DFT results

Task: estimate the vdW-DF3-opt2 result for Ni<sub>2</sub>Mo<sub>3</sub>O<sub>8</sub> in P6<sub>3</sub>mc.
Answer: magnetization M 0.00 μ_B/atom

Q: What does PBE give for Y<sub>5</sub>Pb<sub>3</sub> in P6<sub>3</sub>/mcm?
A: The magnetization M is 0.00 μ_B/atom.

Task: estimate the B3LYP result for MnSiO<sub>3</sub> clinopyroxene (remark: in its own antiferromagnetic order).
Answer: magnetization M 0.00 μ_B/atom

Q: What does optB86b-vdW give for MnBr2 in P-3m1 (remark: in its own antiferromagnetic order)?
A: The magnetization M is 0.00 μ_B/atom.

Q: What does MS2 give for full-Heusler Pd<sub>2</sub>MnSn?
A: The magnetization M is 1.08 μ_B/atom.
As measured, it has a saturation moment per atom of 1.06 μB (L2_1).

Q: What does optB86b-vdW give for EuF<sub>3</sub> in Pnma?
A: The magnetization M is 1.50 μ_B/atom.

Q: What does HSE06 give for tetragonal Heusler Rh<sub>2</sub>FeSn?
A: The magnetization M is 1.07 μ_B/atom.
When it is measured, the saturation moment per atom is 0.925 μB.

Q: What does optB88-vdW give for A15 V<sub>3</sub>Si in Pm-3n?
A: The magnetization M is 0.00 μ_B/atom.

Q: What does revPBE+D3 give for C14 ScOs<sub>2</sub>?
A: The magnetization M is 0.00 μ_B/atom.

Task: estimate the optB86b-vdW result for Mo in Im-3m.
Answer: magnetization M 0.00 μ_B/atom

Task: estimate the LAK result for CoGa2O4 in Imma (remark: in its own antiferromagnetic order).
Answer: magnetization M 0.00 μ_B/atom

Q: What does r2SCAN+D4 give for calcite-type manganese carbonate (remark: in its own antiferromagnetic order)?
A: The magnetization M is 0.00 μ_B/atom.